Relaxed structures from a DFT study of interstitial P in BeO (P63mc)

They can include metastable forms and reference structures, such as a clean host or a free molecule. Learned potentials proposed many of the starting structures, and made any amorphous part.

A periodic cell (Be52O52P, charge -3), relaxed in r2SCAN with forces of up to 0.33 eV/Å left:
105
Lattice="6.7271 6.991 0 -2.6908 9.3213 0 4.0363 2.3303 8.741" pbc="T T T"
Be 1.367 8.563 0.022
Be 0.05 10.884 0.002
O 5.415 6.167 1.523
O -0.035 6.291 1.543
O 4.007 8.6 1.517
O 6.8 8.583 1.548
O 1.395 3.867 1.565
O 4.066 3.885 1.618
O 2.736 6.23 1.619
O -1.341 8.586 1.635
O 0.044 10.888 1.637
O 2.715 10.903 1.606
O 5.421 10.89 1.598
O 4.047 13.213 1.614
O 1.358 8.575 1.652
Be 5.391 7.781 1.917
Be 1.321 5.456 2.05
Be 4.072 10.121 2.142
Be 5.416 12.443 2.143
Be 2.709 3.139 2.176
Be 4.071 5.455 2.177
Be 0.011 7.79 2.16
Be 2.723 7.768 2.196
Be -1.329 10.136 2.187
Be 1.381 10.12 2.18
Be 6.79 10.125 2.194
Be 2.71 12.452 2.171
Be 4.055 14.768 2.16
O 1.095 5.442 3.51
O 2.731 3.13 3.82
O 4.134 5.359 3.782
O 0.009 7.805 3.799
O 2.634 7.822 3.836
P 5.403 7.781 3.849
O 8.213 7.801 3.826
O 1.393 10.135 3.826
O 4.01 10.245 3.773
O 6.83 10.191 3.829
O 5.369 12.42 3.781
O 2.704 12.462 3.813
O 4.163 14.655 3.785
Be 5.459 10.878 4.334
Be 4.096 13.154 4.348
Be 6.747 13.207 4.262
Be 5.413 15.557 4.346
Be 4.023 3.9 4.384
Be 1.526 4.21 4.421
Be 5.515 5.947 4.422
Be 1.337 8.546 4.35
Be 3.869 8.782 4.437
Be 0.063 10.917 4.36
Be 2.702 10.957 4.351
Be 6.954 8.712 4.452
Be 3.062 6.38 4.63
O 2.276 5.317 5.366
O 4.074 3.832 6.036
O 5.621 5.929 6.016
O 1.386 8.557 6.006
O 3.97 8.945 6.031
O 5.428 10.918 6.008
O 2.673 10.972 6.001
O 4.119 13.133 6.008
O 6.73 13.205 5.973
O 5.473 15.513 5.999
O 6.76 17.843 6.011
O 3.627 6.826 6.094
Be 5.153 7.617 6.09
O 6.748 8.48 6.082
O 7.959 10.619 6.185
Be 7.993 12.231 6.447
Be 2.677 3.085 6.549
Be 4.138 5.435 6.53
Be 8.069 7.74 6.546
Be 1.376 10.123 6.521
Be 5.448 12.421 6.525
Be 2.717 12.469 6.541
Be 6.804 14.739 6.516
Be 2.828 7.998 6.597
Be 6.649 9.97 6.602
Be 4.055 10.315 6.575
Be 4.195 14.674 6.564
O 8.11 12.449 8.116
O 4.065 5.426 8.171
O 6.809 5.413 8.202
O 8.097 7.747 8.18
O 2.698 7.822 8.207
O 5.372 7.761 8.229
O 6.683 10.078 8.238
O 9.452 10.088 8.207
O 4.052 10.193 8.214
O 5.436 12.439 8.196
O 2.742 12.454 8.188
O 6.772 14.767 8.178
O 8.115 17.102 8.166
Be 8.056 10.883 8.647
Be 4.085 3.912 8.691
Be 5.414 6.228 8.672
Be 6.71 8.517 8.706
Be 9.437 8.52 8.676
Be 4.072 8.583 8.677
Be 2.71 10.914 8.738
Be 6.779 13.218 8.701
Be 9.464 13.223 8.665
Be 5.421 15.535 8.73
Be 8.102 15.554 8.725

A periodic cell (Be52O52P, charge -2, net moment 1 μB), relaxed in r2SCAN with forces of up to 0.44 eV/Å left:
105
Lattice="6.7271 6.991 0 -2.6908 9.3213 0 4.0363 2.3303 8.741" pbc="T T T"
Be -1.344 8.566 0.001
Be 1.357 8.561 0.002
Be 0.031 10.863 0.006
Be 4.058 13.205 0
O 5.395 6.127 1.47
O 3.978 8.582 1.48
O 6.828 8.594 1.476
O 1.388 3.906 1.624
O 0.022 6.224 1.635
O 2.718 6.226 1.597
O -1.36 8.557 1.642
O 1.328 8.569 1.618
O 0.026 10.868 1.637
O 2.703 10.881 1.629
O 5.403 10.859 1.641
O 1.375 13.174 1.609
O 4.059 13.19 1.636
Be 5.373 7.752 1.769
Be 4.065 5.42 2.134
Be 2.693 7.794 2.138
Be 2.715 3.108 2.158
Be 1.392 5.463 2.185
Be -0.003 7.776 2.169
Be -1.344 10.111 2.179
Be 1.365 10.105 2.177
Be 4.053 10.074 2.186
Be 6.77 10.095 2.16
Be 2.715 12.423 2.175
Be 5.414 12.417 2.171
Be 4.024 14.759 2.191
P 5.516 7.828 3.643
O 4.045 5.271 3.721
O 2.552 7.868 3.725
O 2.712 3.091 3.817
O 1.408 5.488 3.82
O -0.017 7.77 3.811
O 8.216 7.776 3.832
O 1.372 10.131 3.824
O 4 10.203 3.825
O 6.845 10.202 3.821
O 2.714 12.425 3.818
O 5.44 12.402 3.811
O 4.104 14.63 3.825
Be 4.045 3.844 4.325
Be 1.415 3.974 4.346
Be 1.297 8.564 4.326
Be 5.415 10.846 4.347
Be 6.781 13.206 4.337
Be 5.36 15.526 4.35
Be 2.928 6.365 4.423
Be 0.064 10.883 4.356
Be 2.701 10.914 4.359
Be 4.101 13.144 4.354
Be 5.369 6.019 4.483
Be 3.866 8.617 4.484
Be 6.971 8.68 4.452
O 4.285 7.133 4.995
O 4.03 3.877 5.994
O 9.431 8.546 6.012
O 1.326 8.558 5.993
O 2.668 10.947 6.006
O 5.412 10.881 6.013
O 8.086 10.88 6.014
O 4.107 13.131 6.01
O 6.742 13.206 6.001
O 5.419 15.514 6.01
O 2.638 6.198 6.11
O 6.778 8.557 6.058
O 5.547 5.943 6.189
O 3.886 8.8 6.203
Be 5.265 7.692 6.309
Be 2.698 3.109 6.519
Be 8.072 7.737 6.54
Be 1.372 10.106 6.52
Be 6.725 10.085 6.542
Be 5.432 12.407 6.533
Be 8.073 12.435 6.544
Be 2.707 12.459 6.519
Be 6.754 14.756 6.528
Be 4.063 5.431 6.562
Be 2.677 7.81 6.588
Be 4.019 10.231 6.616
Be 4.156 14.657 6.611
O 6.793 5.4 8.247
O 4.04 5.452 8.192
O 8.075 7.735 8.161
O 2.69 7.769 8.236
O 5.374 7.759 8.165
O 6.712 10.095 8.165
O 9.429 10.095 8.167
O 2.726 12.438 8.157
O 5.415 12.431 8.191
O 8.068 12.44 8.181
O 6.759 14.758 8.186
O 8.109 17.077 8.155
O 4.044 10.164 8.257
Be 4.093 3.914 8.647
Be 9.43 8.49 8.635
Be 8.036 10.896 8.648
Be 5.41 6.227 8.696
Be 6.712 8.526 8.68
Be 4.061 8.554 8.703
Be 6.747 13.21 8.734
Be 9.427 13.201 8.73
Be 5.413 15.516 8.734

A periodic cell (Be52O52P, charge +2, net moment 1 μB), relaxed in r2SCAN with forces of up to 0.40 eV/Å left:
105
Lattice="6.7271 6.991 0 -2.6908 9.3213 0 4.0363 2.3303 8.741" pbc="T T T"
Be 1.36 3.894 0.01
Be -0.002 6.214 0.007
Be 1.309 8.552 0.01
Be 0.014 10.867 0.006
Be 2.674 10.907 0.001
Be 5.393 10.884 0.011
Be 1.323 13.163 0.01
Be 4.713 7.348 1.211
O 5.272 5.82 1.403
O 3.798 8.616 1.504
O 2.736 6.242 1.63
O -1.353 8.533 1.645
O 1.395 3.947 1.667
O 0.011 6.208 1.66
O 1.287 8.546 1.664
O 0.052 10.86 1.666
O 2.699 10.885 1.651
O 5.405 10.857 1.669
O 1.305 13.113 1.666
O 4.066 13.152 1.652
O 6.969 8.748 1.755
Be 4.026 14.68 2.149
Be 2.694 3.082 2.213
Be 3.988 5.294 2.179
Be 1.369 5.478 2.193
Be -0.012 7.742 2.194
Be 2.594 7.796 2.199
Be -1.124 10.034 2.249
Be 1.387 10.1 2.193
Be 4.024 10.118 2.168
Be 2.693 12.409 2.19
Be 5.391 12.423 2.198
Be 6.797 10.301 2.255
P 6.007 7.716 2.547
O 1.383 5.473 3.845
O 4.071 5.451 3.832
O 0.004 7.774 3.838
O 2.727 7.791 3.829
O 1.374 10.104 3.85
O 4.059 10.11 3.822
O 2.7 12.434 3.848
O 5.398 12.435 3.843
O 4.033 14.748 3.837
O 2.709 3.116 3.873
O 8.133 7.791 3.896
O 6.782 10.161 3.89
O 5.502 7.941 4.04
Be 1.401 3.945 4.407
Be 4.055 3.873 4.395
Be 2.718 6.242 4.378
Be 1.348 8.547 4.377
Be 3.973 8.634 4.43
Be 0.075 10.897 4.416
Be 2.713 10.892 4.373
Be 5.39 10.907 4.395
Be 4.052 13.181 4.385
Be 6.738 13.217 4.378
Be 5.399 15.512 4.396
Be 5.401 6.071 4.473
Be 6.919 8.701 4.561
O 2.718 6.226 6.018
O 5.388 6.212 6.044
O 1.357 8.534 6.01
O 4.042 8.559 6.036
O 2.712 10.882 6.016
O 5.386 10.886 6.026
O 4.037 13.204 6.032
O 6.733 13.212 6.018
O 5.381 15.522 6.016
O 4.032 3.88 6.066
O 6.761 8.577 6.09
O 9.44 8.551 6.068
O 8.098 10.892 6.067
Be 8.075 7.735 6.55
Be 1.397 10.074 6.527
Be 8.086 12.476 6.537
Be 2.69 3.103 6.553
Be 4.033 5.443 6.582
Be 2.701 7.77 6.568
Be 5.382 7.778 6.579
Be 4.048 10.112 6.573
Be 6.718 10.134 6.574
Be 2.705 12.422 6.566
Be 5.39 12.437 6.561
Be 4.049 14.743 6.581
Be 6.735 14.758 6.556
O 8.018 7.711 8.143
O 4.036 5.426 8.231
O 6.713 5.414 8.218
O 2.709 7.752 8.212
O 5.371 7.764 8.21
O 4.033 10.098 8.211
O 6.684 10.105 8.184
O 2.678 12.422 8.233
O 5.384 12.431 8.212
O 8.07 12.491 8.175
O 6.722 14.769 8.208
O 8.127 17.034 8.153
O 9.371 10.059 8.405
Be 9.434 8.279 8.576
Be 7.909 11.017 8.627
Be 4.077 3.91 8.709
Be 6.7 8.531 8.694
Be 2.698 10.857 8.729
Be 8.097 15.489 8.74

A periodic cell (Be52O52P, charge -1), relaxed in r2SCAN with forces of up to 0.19 eV/Å left:
105
Lattice="6.7271 6.991 0 -2.6908 9.3213 0 4.0363 2.3303 8.741" pbc="T T T"
Be -1.351 8.555 0.009
Be 1.347 8.554 0
Be 0.028 10.863 0.004
Be 5.388 10.863 0.009
Be 4.044 13.198 0.012
O 5.355 6.092 1.453
O 3.924 8.574 1.46
O 6.81 8.571 1.542
O 1.379 3.9 1.623
O 0.011 6.21 1.637
O 2.7 6.217 1.605
O 1.319 8.555 1.631
O 0.033 10.868 1.636
O 2.715 10.873 1.639
O 1.362 13.175 1.624
O 4.051 13.193 1.647
Be 5.271 7.704 1.699
O -1.366 8.547 1.652
O 5.396 10.849 1.656
Be 4.044 5.408 2.13
Be 2.666 7.782 2.134
Be 2.712 3.103 2.159
Be 1.371 5.45 2.164
Be -0.015 7.764 2.169
Be 4.061 10.048 2.191
Be -1.313 10.096 2.182
Be 1.371 10.102 2.175
Be 6.765 10.104 2.177
Be 2.714 12.418 2.175
Be 5.398 12.415 2.178
Be 4.005 14.773 2.196
P 5.665 7.877 3.523
O 2.739 3.11 3.82
O 4.041 5.345 3.77
O 1.41 5.5 3.82
O -0.021 7.762 3.813
O 2.584 7.822 3.771
O 1.403 10.114 3.828
O 6.888 10.257 3.833
O 2.715 12.422 3.827
O 5.426 12.395 3.822
O 5.597 17.11 3.832
O 4.013 10.138 3.86
O 4.081 14.636 3.851
Be 4.057 3.859 4.345
Be 2.776 6.28 4.347
Be 1.287 8.553 4.338
Be 6.756 13.207 4.343
Be 1.447 3.983 4.36
Be 7.076 8.739 4.433
Be 5.433 10.844 4.356
Be 0.111 10.893 4.368
Be 2.709 10.911 4.374
Be 4.094 13.14 4.371
Be 5.367 15.54 4.35
Be 5.376 5.999 4.477
Be 3.779 8.644 4.53
O 4.662 7.403 4.751
O 4.038 3.871 6.012
O 2.731 6.248 6.018
O 1.31 8.548 6.001
O 9.439 8.55 6.022
O 6.775 8.568 6.017
O 2.676 10.928 6.019
O 5.401 10.87 6.014
O 8.111 10.902 6.019
O 4.092 13.145 6.025
O 6.752 13.207 5.999
O 5.39 15.518 6.007
O 5.466 5.993 6.159
O 3.853 8.728 6.203
Be 5.309 7.729 6.337
Be 2.707 3.106 6.536
Be 8.071 7.742 6.53
Be 1.367 10.098 6.533
Be 6.73 10.1 6.535
Be 2.708 12.443 6.543
Be 5.427 12.407 6.544
Be 8.109 12.462 6.524
Be 6.728 14.759 6.537
Be 4.055 5.411 6.581
Be 2.648 7.801 6.613
Be 4.013 10.19 6.622
Be 4.102 14.681 6.599
O 8.056 7.732 8.147
O 4.031 5.437 8.206
O 6.769 5.405 8.232
O 2.676 7.752 8.245
O 5.371 7.76 8.162
O 6.704 10.089 8.151
O 9.423 10.089 8.192
O 2.716 12.431 8.182
O 5.414 12.426 8.197
O 8.083 12.452 8.158
O 6.741 14.757 8.193
O 8.103 17.067 8.163
O 4.037 10.144 8.254
Be 9.416 8.468 8.622
Be 8.017 10.902 8.623
Be 4.085 3.9 8.688
Be 5.401 6.224 8.701
Be 4.05 8.543 8.708
Be 6.708 8.526 8.677
Be 6.747 13.209 8.735
Be 5.395 15.515 8.732

A periodic cell (Be52O52P, charge -2, net moment 1 μB), relaxed in r2SCAN with forces of up to 0.28 eV/Å left:
105
Lattice="6.7271 6.991 0 -2.6908 9.3213 0 4.0363 2.3303 8.741" pbc="T T T"
Be 4.077 8.598 0
Be 1.37 13.231 0.004
Be 5.244 11.125 0.207
O -0.056 4.277 0.641
P 0.033 6.095 1.63
O 2.858 6.234 1.64
O 5.448 6.292 1.638
O 1.384 8.61 1.644
O -1.346 8.652 1.644
O 6.739 8.655 1.588
O 0.029 10.877 1.636
O 2.597 10.903 1.649
O 3.941 13.285 1.647
O 4.021 8.563 1.65
O 1.427 13.237 1.655
O 1.671 3.849 1.832
O 4.985 10.933 1.873
Be 6.781 10.352 1.972
Be 5.416 7.867 2.144
Be -1.359 10.21 2.147
Be 2.843 3.065 2.237
Be 4.147 5.469 2.167
Be 2.705 7.751 2.165
Be 1.33 10.126 2.173
Be 2.693 12.451 2.171
Be 4.077 14.811 2.17
Be 1.67 5.325 2.317
Be 0.002 8.004 2.256
Be 3.869 10.061 2.27
Be 5.109 12.395 2.374
O 4.101 5.453 3.821
O 2.705 7.77 3.828
O 5.41 7.826 3.797
O 8.085 7.82 3.812
O 1.356 10.113 3.83
O 6.745 10.177 3.818
O 2.728 12.436 3.823
O 4.079 14.789 3.82
O 2.767 3.079 3.884
O 0.017 7.848 3.882
O 3.984 10.077 3.912
O 1.466 5.436 3.956
O 5.326 12.455 3.983
Be 4.079 3.876 4.349
Be 5.44 6.261 4.314
Be 6.757 8.635 4.31
Be 6.765 13.215 4.326
Be 1.387 3.886 4.37
Be 2.758 6.228 4.404
Be 4.044 8.548 4.367
Be 1.37 8.573 4.371
Be 0.023 10.883 4.383
Be 2.687 10.897 4.39
Be 5.392 10.883 4.361
Be 4.029 13.25 4.429
Be 5.392 15.589 4.379
O 4.062 3.839 5.931
O 5.457 6.26 5.913
O 2.758 6.235 6.019
O 1.355 8.586 5.982
O 4.061 8.561 5.995
O 6.788 8.6 5.954
O 9.441 8.552 6.023
O 2.698 10.899 6.009
O 5.423 10.894 6.013
O 8.11 10.899 6.043
O 6.771 13.237 6.03
O 5.403 15.573 6.016
O 4.043 13.248 6.051
Be 4.134 5.409 6.449
Be 2.724 3.13 6.54
Be 2.684 7.782 6.508
Be 5.46 7.792 6.455
Be 4.066 10.146 6.495
Be 6.766 10.127 6.55
Be 5.415 12.456 6.539
Be 6.749 14.786 6.547
Be 8.098 7.799 6.552
Be 1.368 10.122 6.556
Be 2.708 12.454 6.571
Be 8.138 12.466 6.571
Be 4.054 14.8 6.584
O 4.38 5.152 7.884
O 5.524 7.819 8.019
O 2.569 7.891 8.063
O 4.079 10.159 8.09
O 6.816 5.464 8.207
O 8.129 7.799 8.196
O 6.768 10.137 8.202
O 9.444 10.123 8.189
O 2.772 12.368 8.2
O 5.423 12.446 8.184
O 8.116 12.485 8.232
O 6.739 14.788 8.194
O 8.09 17.143 8.199
Be 4.074 8.548 8.434
Be 4.116 3.887 8.668
Be 5.302 6.245 8.676
Be 6.764 8.561 8.718
Be 9.453 8.597 8.732
Be 2.752 10.872 8.728
Be 5.402 10.888 8.715
Be 4.067 13.238 8.717
Be 6.728 13.233 8.738
Be 8.057 15.612 8.726

A periodic cell (Be52O52P, charge -3), relaxed in r2SCAN with forces of up to 0.30 eV/Å left:
105
Lattice="6.7271 6.991 0 -2.6908 9.3213 0 4.0363 2.3303 8.741" pbc="T T T"
Be -1.266 8.538 0.039
Be 0.067 10.881 0.035
Be 2.683 10.912 -0.001
Be 1.431 13.256 0.029
Be 4.062 13.27 0.004
Be 5.219 11.047 0.192
O -0.204 3.387 0.283
O 2.84 6.234 1.639
O 5.443 6.288 1.639
O 4.031 8.579 1.647
O 1.549 3.856 1.708
O 4.097 3.931 1.68
P 0.036 6.194 1.672
O 6.757 8.566 1.705
O -1.337 8.656 1.694
O 1.409 8.662 1.663
O 0.039 10.882 1.683
O 2.629 10.928 1.658
O 3.943 13.28 1.655
Be 6.699 10.247 1.883
O 5.07 10.95 1.854
Be 2.76 3.091 2.186
Be 4.135 5.483 2.158
Be 2.694 7.769 2.169
Be 5.424 7.857 2.154
Be -1.357 10.178 2.193
Be 1.356 10.157 2.209
Be 2.69 12.468 2.189
Be 4.098 14.809 2.177
Be 1.609 5.317 2.279
Be 0.024 8.006 2.297
Be 3.912 10.094 2.267
Be 5.155 12.406 2.357
O 2.702 3.091 3.82
O 4.087 5.475 3.799
O 2.698 7.784 3.841
O 5.388 7.858 3.783
O 2.718 12.453 3.824
O 4.082 14.796 3.812
O 1.458 5.43 3.944
O 8.081 7.818 3.865
O 0.02 7.891 3.942
O 1.36 10.142 3.863
O 3.987 10.104 3.905
O 6.728 10.177 3.857
O 5.326 12.46 3.978
Be 4.036 3.867 4.28
Be 5.449 6.301 4.25
Be 6.744 8.643 4.321
Be 6.757 13.244 4.29
Be 1.352 3.89 4.374
Be 2.741 6.238 4.384
Be 1.368 8.602 4.411
Be 4.038 8.573 4.373
Be 0.008 10.9 4.39
Be 2.689 10.931 4.436
Be 5.391 10.898 4.379
Be 4.029 13.259 4.433
Be 5.381 15.595 4.435
O 3.958 3.829 5.818
O 5.462 6.369 5.788
O 2.759 6.232 6.031
O 1.368 8.592 6.026
O 4.049 8.582 6.003
O 6.769 8.617 5.989
O 9.429 8.565 6.036
O 2.691 10.922 6.033
O 5.406 10.912 6.028
O 8.077 10.906 6.047
O 4.066 13.256 6.038
O 6.767 13.251 6.028
O 5.385 15.583 6.059
Be 4.164 5.431 6.254
Be 5.439 7.806 6.449
Be 2.705 3.147 6.519
Be 2.698 7.786 6.533
Be 4.033 10.184 6.519
Be 5.404 12.474 6.544
Be 8.09 7.796 6.564
Be 6.74 10.136 6.559
Be 1.39 10.159 6.571
Be 8.105 12.469 6.566
Be 6.73 14.801 6.559
Be 6.593 5.439 6.676
Be 2.655 12.746 6.729
O 4.945 4.955 7.426
O 5.469 7.712 8.047
O 2.625 7.811 8.112
O 4.091 10.137 8.108
O 8.14 7.828 8.211
O 6.757 10.11 8.214
O 9.484 10.202 8.175
O 5.432 12.439 8.199
O 8.054 12.477 8.222
O 6.783 14.8 8.212
O 8.108 17.139 8.22
O 6.94 5.453 8.298
O 2.819 12.335 8.313
Be 4.078 8.526 8.476
Be 5.336 6.138 8.649
Be 4.127 4.139 8.665
Be 6.745 8.531 8.728
Be 9.487 8.642 8.733
Be 5.4 10.886 8.737
Be 8.108 10.931 8.739

A periodic cell (Be112O112P, charge -3), relaxed in r2SCAN:
225
Lattice="-1.3454 11.6517 -4.3705 -9.4179 6.991 4.3705 9.4179 -2.3303 8.741" pbc="T T T"
O -1.36 8.556 -2.744
O 0.015 10.828 -2.679
O -2.688 10.881 -2.724
O -4.053 13.186 -2.713
Be -1.344 10.107 -2.177
Be -2.661 12.446 -2.175
O -1.45 5.439 -0.643
O -0.004 7.823 -0.644
O -2.692 7.786 -0.529
O -4.032 10.104 -0.533
O -1.348 10.115 -0.529
O 1.357 10.099 -0.52
O -5.392 12.408 -0.542
O -2.704 12.43 -0.514
O -6.743 14.75 -0.539
Be -0.003 6.165 -0.271
Be 0.078 1.752 -0.079
Be -2.707 6.238 0.016
Be -1.328 8.546 0.007
Be 1.326 8.525 0.011
Be -4.035 8.558 0.016
Be -5.393 10.862 0.026
Be -2.692 10.888 0.009
Be 0.005 10.884 0.006
Be 2.697 10.867 0.016
Be -6.719 13.207 -0.022
Be -4.053 13.18 0.03
Be -8.068 15.527 -0.007
Be -5.407 15.525 0.033
Be -9.393 17.828 0.036
Be -1.509 4.014 0.209
O -0.202 3.317 0.318
O -8.016 10.986 1.39
O -6.713 8.548 1.622
O -9.427 13.22 1.609
O -6.7 13.231 1.613
O -8.058 15.531 1.633
O 0.029 1.477 1.737
O -4.15 3.881 1.662
O -5.441 6.224 1.658
P 0.002 6.175 1.663
O 2.831 6.194 1.659
O -2.855 6.252 1.669
O 4.042 8.547 1.657
O -4.049 8.57 1.659
O -1.385 8.66 1.659
O 1.392 8.655 1.661
O -5.386 10.88 1.657
O -2.705 10.911 1.657
O 0.007 10.906 1.662
O 2.715 10.909 1.662
O -4.043 13.197 1.674
O -1.343 13.208 1.658
O -5.393 15.536 1.68
O 1.56 3.799 1.75
Be -0.014 3.181 1.91
O -1.688 3.922 1.855
Be -8.042 12.415 2.073
Be -9.422 14.787 2.133
Be 1.355 0.767 2.199
Be 2.79 3.045 2.225
Be -4.126 5.441 2.197
Be 4.117 5.425 2.197
Be 2.68 7.744 2.18
Be -5.401 7.781 2.188
Be -2.693 7.785 2.19
Be -4.06 10.116 2.196
Be 4.047 10.101 2.186
Be -1.367 10.159 2.187
Be 1.375 10.155 2.19
Be -5.389 12.403 2.194
Be -2.692 12.445 2.188
Be 0.001 12.45 2.182
Be -6.733 14.746 2.197
Be -4.044 14.748 2.193
Be -8.069 17.075 2.205
Be -2.84 3.06 2.272
Be 1.586 5.276 2.285
Be 0.004 7.988 2.272
Be -6.884 10.055 2.277
Be -1.614 5.379 2.353
O -8.545 9.569 3.035
O -8.028 12.333 3.67
O -6.716 5.397 3.843
O -5.33 7.74 3.846
O 2.707 7.769 3.839
O 5.405 7.786 3.835
O -3.972 10.101 3.849
O -1.332 10.132 3.843
O 1.368 10.131 3.843
O 4.055 10.107 3.832
O -5.356 12.421 3.843
O -2.68 12.441 3.843
O -0.001 12.446 3.835
O -6.745 14.729 3.85
O -4.05 14.748 3.844
O 1.371 0.774 3.869
O 4.07 0.76 3.861
O -2.765 3.057 3.912
O -0.008 3.122 3.872
O 2.753 3.072 3.89
O 5.415 3.095 3.851
O -4.062 5.419 3.858
O 1.447 5.393 3.944
O 4.088 5.436 3.856
O -7.957 7.639 3.947
O -2.674 7.774 3.851
O 0.013 7.871 3.922
O -6.538 10.063 3.917
O -1.436 5.42 3.98
Be 0.012 6.206 4.242
Be 0.003 1.586 4.338
Be -8.136 10.748 4.264
Be 2.714 1.541 4.39
Be 5.403 1.549 4.388
Be -1.357 3.847 4.371
Be 1.351 3.843 4.371
Be 4.062 3.878 4.391
Be -5.39 6.2 4.378
Be -2.729 6.222 4.418
Be 2.733 6.207 4.395
Be 5.408 6.23 4.378
Be -6.666 8.513 4.421
Be -4.015 8.547 4.371
Be -1.346 8.571 4.39
Be 1.373 8.569 4.384
Be 4.056 8.553 4.356
Be 6.767 8.6 4.362
Be -5.316 10.869 4.41
Be -2.667 10.89 4.375
Be 0.01 10.895 4.362
Be 2.714 10.89 4.366
Be -6.752 13.134 4.373
Be -4.035 13.204 4.374
Be -1.344 13.223 4.373
Be -5.398 15.511 4.384
Be -2.701 15.533 4.355
O 6.715 -0.772 6.009
O 2.709 1.556 6.042
O 5.404 1.567 6.032
O -1.359 3.854 6.037
O 1.354 3.859 6.038
O 4.051 3.89 6.039
O 6.719 3.894 5.996
O -5.376 6.196 6.038
O -2.723 6.225 6.048
O 0.007 6.207 5.992
O 2.727 6.217 6.026
O 5.397 6.222 6.027
O -4.013 8.539 6.035
O 4.052 8.541 6.003
O -1.351 8.554 6.029
O 1.374 8.554 6.019
O -2.655 10.88 6.03
O 0.003 10.882 6.004
O 2.698 10.876 6.005
O -3.987 13.209 6.026
O -1.343 13.209 6.02
O 1.313 13.202 6.019
O -2.708 15.525 6.008
O -6.663 8.49 6.073
O -5.279 10.867 6.065
Be 8.056 3.079 6.511
Be -1.354 5.421 6.496
Be 1.358 5.426 6.51
Be 0.008 7.753 6.499
Be 2.721 7.759 6.536
Be 1.355 10.116 6.517
Be 4.042 10.08 6.549
Be -0.011 12.44 6.548
Be -1.331 14.792 6.548
Be 4.055 0.796 6.566
Be 6.757 0.778 6.578
Be 0 3.105 6.553
Be 2.694 3.113 6.568
Be 5.39 3.116 6.571
Be -4.045 5.427 6.578
Be 4.054 5.442 6.57
Be 6.737 5.442 6.559
Be -5.353 7.741 6.579
Be -2.686 7.766 6.564
Be 5.398 7.779 6.556
Be -3.988 10.089 6.572
Be -1.328 10.101 6.55
Be -2.665 12.437 6.555
Be 2.637 12.43 6.556
Be -4.026 14.762 6.554
O -1.387 5.409 8.128
O 1.365 5.427 8.148
O 0.002 7.765 8.132
O 1.347 10.144 8.128
O 8.119 -1.494 8.166
O 4.023 0.787 8.207
O 6.684 0.796 8.222
O -0.007 3.113 8.208
O 2.687 3.111 8.213
O 5.354 3.117 8.214
O -4.046 5.421 8.223
O 4.046 5.44 8.211
O -2.682 7.76 8.207
O 2.719 7.755 8.152
O -1.336 10.096 8.194
O -2.679 12.43 8.202
O -0.01 12.434 8.196
O -1.344 14.76 8.206
Be -0.016 6.156 8.604
Be 1.384 8.575 8.593
Be 6.767 -0.746 8.744
Be 2.68 1.568 8.746
Be -2.69 6.2 8.728
Be 2.684 6.214 8.737
Be -1.333 8.532 8.703
Be -2.68 10.88 8.737
Be 0.004 10.882 8.713
Be -1.351 13.221 8.73
Be 5.347 1.562 8.757
Be 1.338 3.905 8.773
Be 4.019 3.893 8.756
O -0.097 6.108 10.145
O 1.325 3.87 10.387
O -1.316 8.519 10.354
Be 0.101 7.714 10.588
Be 2.635 3.138 10.931
Be -1.341 5.441 10.872
Be 1.285 5.739 11.08
